Simulation summary

Crystal  Space group  Case  experimental value  Method  Remark  Result
SnSi₂CGe₂  P1  Bi-on-Sn substitution (next to 2 C and 2 Ge), 1 in 6  -  DFT-PBEsol  -  ΔE_sub 0.2 eV
OsFeNi₆  C2/m  neutral Ni vacancy defect (next to 2 Fe, 8 Ni and 2 Os), 32-atom cell, from the pure elements  -  DFT (r2SCAN)  doubtful: it includes the strain energy of another functional's geometry  E_f 1.5 eV
CaCdBi4O12  Pm  -  -  AM05  -  hole effective mass (harmonic mean over directions) 2.282 m₀
Sb2Se3  -  I substituting for Se (site 1 of 3) in a sheet, 8.33% I  -  hybrid DFT (HSE06)  doubtful  E_vac − E_VBM 4.8 eV
MgBrI  P3m1  -  -  DFT (LDA)  -  theoretical min. direct gap 3.035 eV
CuSnO2  P4mm  sheet, 1 layer  -  PBE+D3(BJ)  -  mean nearest-neighbour (NN) spacing 2.022 Å; distance between the outermost atomic planes 1.556 Å; cell length a 3.821 Å
1T-hafnium disulfide  -  2D sheet, 1 layer  -  DFT (LDA)  -  cleavage energy 0.2 J/m²
InSbSTe2  R3m  sheet, 1 layer  -  revPBE+D3  doubtful  conduction band minimum below the vacuum level 5.1 eV
ordered Pt₃Si₀.₅Ge₁.₅  C2/m  -  -  DFT-PBEsol  -  average distance d_avg from Ge to the 7 nearest atoms 2.569 Å; average distance d_avg from Si to the 7 nearest atoms 2.558 Å
Li₄H₃ZnN₃  Imm2  In-on-Zn substitution, 1 in 4  -  PET-MAD-S 1.6 (machine-learned potential)  -  ΔE_sub 0.8 eV
(110)-oriented MgAg₂ surface  C2/m  5.9 Å film  -  DFT-PBE  doubtful  mean density of states in a window of roughly ±0.2 eV centred on EF 0.368 states/eV per atom
PbSnSSe  P3m1  P substituting for Se, 1 in 9  -  PET-OMat-S (machine-learned potential)  doubtful: it includes the strain energy of another functional's geometry  ΔE_sub 1.3 eV
MoPt  Pmma  -  -  PBE+SOC  -  mean density of states in a window of roughly ±0.2 eV centred on EF 0.779 states/eV per atom; Fermi-surface average of vF 3.364 10⁵ m/s
Sn (tin)  Ia3̄  (110) slab, 5.6 Å film, hydrogen-capped  -  DFT-PBE  -  conduction band minimum below the vacuum level 3.9 eV
Li₄MnVCo₂P₄  I4̄2m  -  -  revPBE  -  mean density of states in a window of roughly ±0.4 eV centred on EF 0.476 states/eV per atom; spin polarisation in the vicinity of the Fermi level -5.54 %; largest atomic spin magnetic moment 1.847 Bohr magnetons
(100)-oriented PtCuAl₄ surface  I422  6.1 Å film  -  PET-MAD-S 1.6 (machine-learned potential)  -  surface formation energy 1.5 J/m²
β-Si3N4  P63/m  -  volume 10.42 Å³/atom (diffraction)  DFT-PBEsol  -  average volume per atom 10 Å^3/atom
ScSn₃  P6₃/mmc  -  -  DFT-PBEsol  -  cell length a 6.260 Å; unit-cell edge length c 5.628 Å
Fe₂CoCu  Pmmm  -  -  PET-OMat-S (machine-learned potential)  -  arithmetic mean of the Voigt and Reuss shear moduli 52.25 GPa; aggregate Young's modulus Y (VRH) 140.0 GPa
Ta₂O₅ (tantalum pentoxide)  Cmmm  (110) slab, 3.7 Å film  -  HSE06@PBE  -  E_vac − E_VBM 8.0 eV
massicot (lead(II) oxide)  -  Sb-on-Pb substitution, 1 in 16  -  r2SCAN+rVV10  doubtful: it includes the strain energy of another functional's geometry  ΔE_sub 0.9 eV
Ti4PdPt3Sn3Si  R3m  -  -  rSCAN  -  formation energy from the elements -0.9 eV atom⁻¹
Sb₂SeSI₂  Pmc2₁  -  -  DFT (LDA)  doubtful: it includes the strain energy of another functional's geometry  formation energy from the elements -0.5 eV atom⁻¹
GaB₃P₄  P4̄3m  -  -  DFT-PBEsol  -  polycrystalline longitudinal sound velocity 9.122 km/s; vt (polycrystal) 5.690 km/s; Debye characteristic temperature from elastic data 783.9 K
rock-salt zinc oxide  -  Cu-on-Zn substitution, 1 in 16  -  WC  doubtful: it includes the strain energy of another functional's geometry  ΔE_sub 2.3 eV
LuF3  P-3c1  -  -  DFT-PBE  -  cell length a 6.678 Å; unit-cell edge length c 6.847 Å
(111)-oriented L12 TiCo₃ surface  Pm3̄m  6.1 Å film  -  DFT (r2SCAN)  doubtful  net spin moment 0.8 μB/atom
As₂Se₃ (arsenic triselenide)  -  I-on-Se substitution (site 1 of 3) in a sheet, 8.33% I  -  DFT (LDA)  doubtful  electron work function 4.5 eV
demicheleite-(I) (BiSI)  Pnma  (010) surface, 8.3 Å film  BiSI (Pnma): electron affinity 4.3 eV (film, nanostructure, UPS ionisation energy minus optical gap)  DFT-PBE  -  conduction band minimum below the vacuum level 3.8 eV
CuClBr  Cm  -  -  PBE+D3(BJ)  -  mean density of states in a window of roughly ±0.2 eV centred on EF 0.732 states/eV per atom; Fermi-surface average of vF 3.076 10⁵ m/s
WMo₂  Fmmm  -  -  PET-OMAD-S (machine-learned potential)  -  average volume per atom 15 Å^3/atom
ordered PbTe₀.₅S₀.₅  P4/mmm  -  -  DFT-PBEsol  -  average volume per atom 30 Å^3/atom